CaC2-type BaC2
functional: DFT-HSE06
electronic permittivity: 3.22
refractive index: 1.80
birefringence: 0.119
reflectance below the gap: 0.081
electronic polarisability: 7.06 Å³ per formula unit

La3VO6 (Cmc21)
functional: r²SCAN+U and HSE06
electronic permittivity: 4.04
ionic permittivity: 15.8
refractive index: 2.01
birefringence: 0.038
reflectance below the gap: 0.113
electronic polarisability: 19.2 Å³ per formula unit

ZnCrTi(PO4)3 (R3c)
functional: r²SCAN+U and HSE06
electronic permittivity: 3.24
ionic permittivity: 7.39
refractive index: 1.80
birefringence: 0.019
reflectance below the gap: 0.082
electronic polarisability: 21.9 Å³ per formula unit

Li2SrTa2O7 (Cmcm)
functional: DFT-HSE06
electronic permittivity: 3.99
refractive index: 2.00
birefringence: 0.059
reflectance below the gap: 0.111
electronic polarisability: 16.8 Å³ per formula unit

Sr3NiTa2O9 (P-3m1)
functional: DFT-HSE06
electronic permittivity: 4.11
refractive index: 2.03
birefringence: 0.013
reflectance below the gap: 0.115
electronic polarisability: 23.3 Å³ per formula unit

CaSi7N10 (Pc)
functional: DFT-HSE06
electronic permittivity: 3.77
refractive index: 1.94
birefringence: 0.018
reflectance below the gap: 0.103
electronic polarisability: 24.4 Å³ per formula unit

Cs2LiCo(CN)6 (Fm-3m)
functional: DFT-HSE06
electronic permittivity: 2.55
refractive index: 1.60
birefringence: 0.000
reflectance below the gap: 0.053
electronic polarisability: 23.3 Å³ per formula unit

Na3DyCl6 (P21/c)
functional: r²SCAN and r²SCAN+rVV10
electronic permittivity: 2.70
refractive index: 1.64
birefringence: 0.010
reflectance below the gap: 0.059
electronic polarisability: 20.9 Å³ per formula unit
highest polar longitudinal frequency: 300 cm-1

GaSeF (Pnnm)
functional: r²SCAN and r²SCAN+rVV10
electronic permittivity: 4.60
ionic permittivity: 4.96
refractive index: 2.15
birefringence: 0.463
reflectance below the gap: 0.133
electronic polarisability: 7.48 Å³ per formula unit

NbIrSn (F-43m)
functional: DFT-HSE06
electronic permittivity: 17.7
refractive index: 4.21
birefringence: 0.000
reflectance below the gap: 0.380
electronic polarisability: 12.1 Å³ per formula unit

Ca6S5 (C2/m)
functional: DFT-HSE06
electronic permittivity: 6.05
refractive index: 2.46
birefringence: 0.019
reflectance below the gap: 0.178
electronic polarisability: 40.7 Å³ per formula unit

Sc2GeSe4 (Fd-3m)
functional: DFT-HSE06
electronic permittivity: 11.1
refractive index: 3.33
birefringence: 0.000
reflectance below the gap: 0.289
electronic polarisability: 32.8 Å³ per formula unit

Ta12MoO33 (C2)
functional: DFT-HSE06
electronic permittivity: 4.22
refractive index: 2.06
birefringence: 0.052
reflectance below the gap: 0.119
electronic polarisability: 78.5 Å³ per formula unit

InGaCl4 (Pnma)
functional: DFT-HSE06
electronic permittivity: 3.22
refractive index: 1.79
birefringence: 0.049
reflectance below the gap: 0.081
electronic polarisability: 17.3 Å³ per formula unit

Ga3AlO6 (R-3)
functional: DFT-r2SCAN
electronic permittivity: 3.75
ionic permittivity: 9.31
refractive index: 1.94
birefringence: 0.025
reflectance below the gap: 0.102
electronic polarisability: 10.7 Å³ per formula unit

C6H6CeNO8S (P-1)
functional: DFT-HSE06
electronic permittivity: 2.86
refractive index: 1.69
birefringence: 0.267
reflectance below the gap: 0.066
electronic polarisability: 21.9 Å³ per formula unit

AgCuSc2O4 (P-6m2)
functional: DFT-HSE06
electronic permittivity: 4.73
refractive index: 2.18
birefringence: 0.126
reflectance below the gap: 0.137
electronic polarisability: 14.0 Å³ per formula unit

AgI (F-43m)
functional: DFT-HSE06
electronic permittivity: 4.41
refractive index: 2.10
birefringence: 0.000
reflectance below the gap: 0.126
electronic polarisability: 8.79 Å³ per formula unit
measured: electronic permittivity 4.72 (zinc blende), refractive index 2.22 (sphalerite, at 589 nm); AgI (iodyrite, P63mc): size of the birefringence 0.01 (single crystal, at 589 nm)

Ba4Ga4SnSe12 (P-421c)
functional: DFT-HSE06
electronic permittivity: 5.82
refractive index: 2.41
birefringence: 0.062
reflectance below the gap: 0.171
electronic polarisability: 89.1 Å³ per formula unit

Mo2Se3S (P-6m2)
functional: DFT-HSE06
electronic permittivity: 12.3
refractive index: 3.51
birefringence: 1.427
reflectance below the gap: 0.310
electronic polarisability: 22.6 Å³ per formula unit

Ag3(PF6)F2 (C222)
functional: DFT-HSE06
electronic permittivity: 2.32
refractive index: 1.52
birefringence: 0.035
reflectance below the gap: 0.043
electronic polarisability: 13.1 Å³ per formula unit

Bi3Zn2Ta3O14 (R-3m)
functional: DFT-r2SCAN
remark: has imaginary modes
electronic permittivity: 5.93
refractive index: 2.43
birefringence: 0.091
reflectance below the gap: 0.174
electronic polarisability: 41.9 Å³ per formula unit
highest polar longitudinal frequency: 715 cm-1

C12H16F6N2O4V2 (P-1)
functional: DFT-HSE06
electronic permittivity: 2.82
refractive index: 1.68
birefringence: 0.392
reflectance below the gap: 0.064
electronic polarisability: 34.7 Å³ per formula unit

WSeS (P-3m1)
functional: r²SCAN and r²SCAN+rVV10
electronic permittivity: 11.2
ionic permittivity: 0.10
refractive index: 3.35
birefringence: 1.311
reflectance below the gap: 0.292
electronic polarisability: 10.7 Å³ per formula unit

beta-Cu2HgI4 (I-42m)
functional: r²SCAN and r²SCAN+rVV10
electronic permittivity: 6.47
ionic permittivity: 2.75
refractive index: 2.54
birefringence: 0.034
reflectance below the gap: 0.190
electronic polarisability: 34.6 Å³ per formula unit
measured: Cu2HgI4 (I-42m): refractive index 2.168 (film, at 1064 nm)

Rb4Al2S5 (Pna21)
functional: DFT-HSE06
electronic permittivity: 3.33
refractive index: 1.82
birefringence: 0.054
reflectance below the gap: 0.085
electronic polarisability: 32.8 Å³ per formula unit

InSbSe (Cm)
functional: r²SCAN and r²SCAN+rVV10
electronic permittivity: 7.70
ionic permittivity: 1.95
refractive index: 2.77
birefringence: 0.372
reflectance below the gap: 0.221
electronic polarisability: 16.6 Å³ per formula unit

SrSnWO6 (P-31c)
functional: DFT-r2SCAN
electronic permittivity: 3.86
ionic permittivity: 12.0
refractive index: 1.97
birefringence: 0.300
reflectance below the gap: 0.106
electronic polarisability: 15.2 Å³ per formula unit

HfGeSe3 (Pnma)
functional: r²SCAN and r²SCAN+rVV10
electronic permittivity: 8.40
ionic permittivity: 9.11
refractive index: 2.90
birefringence: 0.591
reflectance below the gap: 0.237
electronic polarisability: 22.1 Å³ per formula unit

Ba3TaAs3O (Pnma)
functional: r²SCAN and r²SCAN+rVV10
electronic permittivity: 6.73
ionic permittivity: 6.61
refractive index: 2.59
birefringence: 0.317
reflectance below the gap: 0.197
electronic polarisability: 39.6 Å³ per formula unit

Zn2SnGeN4 (Pmn21)
functional: DFT-r2SCAN
electronic permittivity: 6.29
ionic permittivity: 4.80
refractive index: 2.51
birefringence: 0.071
reflectance below the gap: 0.185
electronic polarisability: 15.0 Å³ per formula unit

CH3LaO7S (P43)
functional: DFT-HSE06
electronic permittivity: 2.70
refractive index: 1.64
birefringence: 0.018
reflectance below the gap: 0.059
electronic polarisability: 12.2 Å³ per formula unit